Calculated properties

hexagonal NbMoPt6 [No. 187]
functional: DFT (r2SCAN)
lattice constant a: 5.547 Å
lattice constant c: 4.648 Å
density: 18.22 g/cm³
mean distance to the nearest neighbour: 2.732 Å
shortest distance from Pt to its first shell of neighbours: 2.697 Å
longest distance from Pt to its first shell of neighbours: 2.850 Å

monoclinic ZrPtS4 [No. 10], +0.75% equibiaxial strain in (100)
functional: r2SCAN+D3(BJ)
lattice constant a: 5.737 Å
lattice constant b: 3.642 Å
lattice constant c: 5.963 Å
density: 5.529 g/cm³
mean distance to the nearest neighbour: 2.449 Å
shortest distance from S to its first shell of neighbours: 2.421 Å

Ti3C2Ge [P63/mmc]
functional: DFT-PBE
lattice constant a: 3.097 Å
lattice constant c: 17.91 Å
density: 5.366 g/cm³
mean distance to the nearest neighbour: 2.222 Å
shortest distance from C to its first shell of neighbours: 2.091 Å
longest distance from C to its first shell of neighbours: 2.200 Å
measured: a = 3.07, c = 17.76 Å, density 5.55 g/cm³ (theoretical density from lattice parameters)

Ti2CGe MAX phase, -0.75% strain applied along the [0001] axis
functional: DFT-PBEsol
lattice constant a: 3.061 Å
lattice constant c: 12.79 Å
density: 5.770 g/cm³
mean distance to the nearest neighbour: 2.257 Å
shortest distance from Ti to its first shell of neighbours: 2.106 Å
longest distance from Ti to its first shell of neighbours: 2.106 Å
measured: unstrained Ti2CGe (H-phase, hexagonal, P63/mmc): density 5.64 g/cm³ (X-ray); unstrained Ti2CGe (P63/mmc): a = 3.078, c = 12.934 Å (298 K)

monoclinic In5GaP2Sb4 [No. 8], -2% equibiaxial strain in (001)
functional: DFT-PBE
lattice constant a: 22.85 Å
lattice constant b: 4.394 Å
lattice constant c: 7.836 Å
density: 5.320 g/cm³
mean distance to the nearest neighbour: 2.638 Å
shortest distance from In to its first shell of neighbours: 2.550 Å

rhombohedral LiPtF6 [No. 148]
functional: DFT-PBEsol
remark: doubtful
lattice constant a: 5.012 Å
measured: a = 4.975 Å (single crystal, 100 K, single-crystal X-ray diffraction)

chalcopyrite AgGaSe2 [No. 122]
functional: DFT-PBEsol
lattice constant a: 5.922 Å
lattice constant c: 11.11 Å
density: 5.722 g/cm³
mean distance to the nearest neighbour: 2.471 Å
measured: a = 5.985, c = 10.9 Å (chalcopyrite, 298 K), density 5.84 g/cm³ (chalcopyrite, X-ray)

high quartz (SiO2), +1.2% equibiaxial strain in (0001)
functional: DFT-PBE
lattice constant a: 5.169 Å
lattice constant c: 5.507 Å
density: 2.349 g/cm³
mean distance to the nearest neighbour: 1.626 Å
shortest distance from O to its first shell of neighbours: 1.626 Å
longest distance from O to its first shell of neighbours: 1.626 Å
measured: unstrained SiO2 (high-quartz, P6222): a = 5.038, c = 5.46 Å; unstrained SiO2 (β-quartz, P6222): density 2.53 g/cm³ (high-temperature form)

rhombohedral Co7NiSi8 [No. 146], -1.5% equibiaxial strain in (0001)
functional: DFT-PBEsol
lattice constant a: 6.115 Å
lattice constant c: 15.43 Å
density: 6.938 g/cm³
mean distance to the nearest neighbour: 2.284 Å
shortest distance from Co to its first shell of neighbours: 2.272 Å
longest distance from Co to its first shell of neighbours: 2.732 Å

ScNbAs2 [P-6m2]
functional: DFT-PBEsol
lattice constant a: 3.651 Å
lattice constant c: 12.85 Å
density: 6.442 g/cm³
mean distance to the nearest neighbour: 2.626 Å
shortest distance from Sc to its first shell of neighbours: 2.637 Å
longest distance from Sc to its first shell of neighbours: 2.703 Å

rhombohedral BiSbSeTe2 [No. 160], +1.2% strain applied along the [0001] axis
functional: PBE+D3(BJ)
lattice constant a: 4.230 Å
lattice constant c: 29.74 Å
density: 7.187 g/cm³
mean distance to the nearest neighbour: 3.017 Å
shortest distance from Bi to its first shell of neighbours: 3.043 Å
longest distance from Bi to its first shell of neighbours: 3.070 Å

monoclinic MoNbTi2O8 [No. 12], -2% equibiaxial strain in (010)
functional: DFT-PBEsol
lattice constant a: 9.253 Å
lattice constant b: 5.981 Å
lattice constant c: 4.628 Å
density: 5.350 g/cm³
mean distance to the nearest neighbour: 1.959 Å
shortest distance from O to its first shell of neighbours: 1.956 Å

orthorhombic NbW2MoS8 [No. 25], +1% equibiaxial strain in (010)
functional: PBE+D3(BJ)
lattice constant a: 3.223 Å
lattice constant b: 11.93 Å
lattice constant c: 5.589 Å
density: 6.281 g/cm³
mean distance to the nearest neighbour: 2.416 Å
shortest distance from S to its first shell of neighbours: 2.408 Å

YLuTa2O8 [P2], -3% uniaxial strain along [100]
functional: DFT-PBE
lattice constant a: 4.948 Å
lattice constant b: 5.813 Å
lattice constant c: 5.321 Å
density: 8.195 g/cm³
mean distance to the nearest neighbour: 1.983 Å
shortest distance from O to its first shell of neighbours: 1.894 Å

Fe2Co2Ni [C2/m]
functional: DFT-PBE
lattice constant a: 8.289 Å
lattice constant b: 2.493 Å
lattice constant c: 6.153 Å
density: 8.496 g/cm³
mean distance to the nearest neighbour: 2.469 Å
β of the conventional cell: 117.6 °

orthorhombic Li2MnSiO4 [No. 42]
functional: DFT-PBEsol
lattice constant a: 6.239 Å
lattice constant b: 6.248 Å
lattice constant c: 8.500 Å
density: 3.226 g/cm³
mean distance to the nearest neighbour: 1.774 Å
shortest distance from O to its first shell of neighbours: 1.651 Å

trigonal Ti2Si3C5 [No. 156], +1.6% strain applied along the [1-100] axis
functional: DFT-PBE
lattice constant a: 3.216 Å
lattice constant c: 13.14 Å
density: 3.419 g/cm³
mean distance to the nearest neighbour: 1.933 Å
shortest distance from C to its first shell of neighbours: 1.868 Å
longest distance from C to its first shell of neighbours: 2.100 Å

orthorhombic La2YAl3O9 [No. 65]
functional: DFT-PBE
lattice constant a: 5.347 Å
lattice constant b: 16.03 Å
lattice constant c: 3.778 Å
density: 6.069 g/cm³
mean distance to the nearest neighbour: 2.037 Å
shortest distance from Al to its first shell of neighbours: 1.881 Å

ZrSiC2 [Cm], -2% uniaxial strain along [001]
functional: DFT-PBE
lattice constant a: 27.29 Å
lattice constant b: 3.264 Å
lattice constant c: 5.451 Å
density: 4.902 g/cm³
mean distance to the nearest neighbour: 1.986 Å
shortest distance from Si to its first shell of neighbours: 1.799 Å

wurtzite GaP [No. 186], +1% strain applied along the [1-100] axis
functional: DFT-PBEsol
lattice constant a: 3.857 Å
lattice constant c: 6.307 Å
density: 4.144 g/cm³
mean distance to the nearest neighbour: 2.354 Å
shortest distance from Ga to its first shell of neighbours: 2.354 Å
longest distance from Ga to its first shell of neighbours: 2.362 Å
measured: GaP (P63mc): a = 3.842, c = 6.335 Å (nanostructure, synchrotron X-ray diffraction); unstrained GaP (F-43m): density 4.1297 g/cm³ (single crystal, 300 K)

rhombohedral LaY [No. 160]
functional: DFT (r2SCAN)
lattice constant a: 3.704 Å
lattice constant c: 53.34 Å
density: 5.374 g/cm³
mean distance to the nearest neighbour: 3.614 Å
shortest distance from La to its first shell of neighbours: 3.632 Å
longest distance from La to its first shell of neighbours: 3.770 Å

LaY5O9 [Cm], -0.8% biaxial strain in the (001) plane
functional: DFT-PBE
lattice constant a: 14.02 Å
lattice constant b: 3.524 Å
lattice constant c: 8.783 Å
density: 5.639 g/cm³
mean distance to the nearest neighbour: 2.263 Å
shortest distance from La to its first shell of neighbours: 2.311 Å

rhombohedral ZrHfGeN [No. 160], -3% strain applied along the [0001] axis
functional: DFT-PBEsol
lattice constant a: 3.281 Å
lattice constant c: 19.57 Å
density: 9.731 g/cm³
mean distance to the nearest neighbour: 2.370 Å
shortest distance from N to its first shell of neighbours: 2.208 Å
longest distance from N to its first shell of neighbours: 2.274 Å

monoclinic Ti2NbVO8 [No. 12], at 6 GPa
functional: DFT-PBE
lattice constant a: 9.278 Å
lattice constant b: 5.922 Å
lattice constant c: 4.643 Å
density: 4.785 g/cm³
mean distance to the nearest neighbour: 1.966 Å
shortest distance from V to its first shell of neighbours: 1.970 Å